DFT results

Task: estimate the DFT-PBE result for CoGe₂TeO₆ (space group Fm3̄m) (remark: doubtful).
Answer: formation energy -0.54 eV/atom

Q: What does DFT (LDA) give for SrGeO₃ (space group R32)?
A: The electron effective mass m* is 0.33 m_e.

Measurements on WO3 (P4/ncc) at ambient pressure find a volume of 13.74 Å³/atom (diffraction).
Task: estimate the vdW-DF-C09 result for α-WO₃ (space group P4/ncc) (8 GPa).
Answer: average volume per atom 12.4 Å3/atom

Q: What does MACE-MPA-0 (machine-learned potential) give for W₃Ti₂Al₄ (space group C222)?
A: The average volume per atom is 15.6 Å3/atom.

Task: estimate the GFN1-xTB (tight binding) result for ordered Ga₀.₇₅Al₀.₂₅P (space group Cm) ((010) in-plane biaxial strain of +1%).
Answer: average volume per atom 22.5 Å3/atom

When unstrained NiS (R3m) is measured, the volume is 14.02 Å³/atom (diffraction).
Task: estimate the PET-MAD-S 1.6 (machine-learned potential) result for millerite (NiS) (space group R3m) (+2% biaxial strain in the (0001) plane).
Answer: average volume per atom 14.0 Å3/atom

Q: What does DFT-PBEsol give for ordered Ge₀.₅Si₂.₅N₄ (space group Pm) ((010) in-plane biaxial strain of +2.4%) (remark: doubtful)?
A: The electron effective mass m* is 0.78 m_e.

Q: What does DFT (LDA) give for ordered NiSi₀.₂₅Ge₀.₇₅ (space group Pm) (under +1.2% shear between [001] and [100])?
A: The density of states within about 0.2 eV of the Fermi energy is 0.283 states/eV per atom, the total energy per atom referenced to zero strain is 0.755 meV/atom and the shearing stress is 1.588 GPa.

Task: estimate the PET-OMAD-S (machine-learned potential) result for AlVO4 (space group I41/a) (remark: without LO-TO splitting).
Answer: highest optical phonon frequency at Γ 846 cm-1

When HgS (F-43m) is measured, the volume is 25.05 Å³/atom (diffraction).
Task: estimate the PBE+D3(BJ) result for zinc-blende HgS.
Answer: average volume per atom 26.1 Å3/atom

Q: What does DFT (r2SCAN) give for a two-dimensional crystal of Bi₃SbTe₆ (-1.5% equibiaxial in-plane strain)?
A: The electron affinity χ is 3.94 eV.

Q: What does DFT (LDA) give for WTiS₂Te₂ (space group P6̄m2)?
A: The density of states within about 0.2 eV of the Fermi energy is 0.703 states/eV per atom and the largest on-site spin moment is 0.000 μ_B.

Q: What does BLYP give for KBiO₂ (space group R3̄m) (in the RbBiO₂ lattice)?
A: The electron effective mass m* is 0.35 m_e.

Q: What does HSEsol give for a sheet of HfS2 (+2% uniaxial strain along a shortest lattice vector)?
A: The calculated bandgap is 2.10 eV.

Experiment gives Ir (Fm-3m) a density of 22420 kg/m³ (at STP) and a = 3.84 Å (fcc, 298 K).
Task: estimate the DFT-PBE result for fcc Ir (space group Fm-3m).
Answer: crystal density 21.98 g/cc, mean nearest-neighbour (NN) spacing 2.738 Å, lattice constant a 3.873 Å and mean bond length between the Ir site and its 12 nearest neighbours 2.738 Å

Task: estimate the HSE06@PBE result for Sn₃S₅Se (space group P3m1) ((0001) in-plane biaxial strain of -0.75%).
Answer: calculated minimum vertical band gap 1.957 eV

Q: What does DFT-PBEsol give for TiVGe₂Si₂ (space group F222) (in the TiTaGe₂Si₂ lattice)?
A: The calculated bandgap is 0.00 eV.

Task: estimate the DFT-PBEsol result for RuPt₂Ni (space group P4/mmm) (uniaxially strained by -2.4% along [110]) (remark: without LO-TO splitting).
Answer: highest optical phonon frequency at Γ 228 cm-1

Task: estimate the MACE-MPA-0+D3(BJ) (machine-learned potential) result for KAgBrI (space group R3m).
Answer: average volume per atom 31.6 Å3/atom

Q: What does DFT (r2SCAN) give for W₅Mo₂ (space group Fmmm)?
A: The average volume per atom is 15.8 Å3/atom.

Task: estimate the GFN1-xTB (tight binding) result for Ga₅N₄As (space group I4̄m2) (remark: without LO-TO splitting).
Answer: highest optical phonon frequency at Γ 452 cm-1

Task: estimate the DFT-PBEsol result for YSc₃Al₃N₇ (space group R3m) (remark: doubtful: the gap is so narrow that the bands may be crossed or inverted).
Answer: calculated minimum vertical band gap 1.077 eV

Task: estimate the DFT-PBEsol result for ScMn₂AlAs (space group I4mm) (treated as non-magnetic).
Answer: lattice constant a 3.754 Å, cell parameter along the c axis 10.53 Å, crystal density 5.746 g/cc and mean nearest-neighbour (NN) spacing 2.448 Å

Q: What does DFT-PBE give for HfZn3 (space group P63/mmc) (remark: doubtful: the cell isn't fully relaxed)?
A: The average volume per atom is 16.2 Å3/atom.

Task: estimate the optB88-vdW result for cubic SrSnO₃ (space group Pm3̄m) (remark: doubtful).
Answer: harmonic average of the effective mass of holes over crystal directions 1.069 m_e

Task: estimate the DFT-PBE result for HfTaCSi (space group R3m) ((0001) in-plane biaxial strain of +2.4%).
Answer: density of states within about 0.2 eV of the Fermi energy 0.756 states/eV per atom, Fermi velocity averaged over the Fermi surface 3.373 10⁵ m/s, total energy per atom referenced to zero strain 8.737 meV/atom and mean in-plane normal stress in the tension-positive convention 3.700 GPa

Task: estimate the DFT-PBE result for ordered NiGe₀.₂₅Si₀.₇₅ (space group Pm) (+1.6% uniaxial deformation along [001], cell otherwise fixed).
Answer: density of states within about 0.2 eV of the Fermi energy 0.319 states/eV per atom, total energy per atom referenced to zero strain 1.968 meV/atom and uniaxial normal stress (compression negative) 3.052 GPa

Q: What does DFT-PBEsol give for ZnSiPAs (space group R3m) (under biaxial strain of -3% in the (0001) plane, other dimensions fixed)?
A: The electronic DOS g(E_F) is 0.320 states/eV per atom and the Fermi velocity averaged over the Fermi surface is 4.908 10⁵ m/s.

Q: What does CHGNet 0.3.0 (machine-learned potential) give for Na3Fe3NiO8 (space group R-3m) (+0.8% biaxial strain in the (0001) plane)?
A: The total energy per atom referenced to zero strain is 0.580 meV/atom and the mean in-plane normal stress in the tension-positive convention is 1.121 GPa.

Task: estimate the DFT-PBEsol result for Ba₂RuSnO₆ (space group P4/mmm).
Answer: density of states within about 0.2 eV of the Fermi energy 0.418 states/eV per atom, spin polarisation near the Fermi level 11.40 % and largest on-site spin moment 0.467 μ_B

Q: What does HSE06@PBE give for In2TeSe (space group Cm) (-2.4% uniaxial strain along [100], other dimensions held)?
A: The calculated bandgap is 0.90 eV.

Q: What does DFT (LDA) give for Si₄C₃Ge (space group P4̄3m)?
A: The average volume per atom is 12.3 Å3/atom.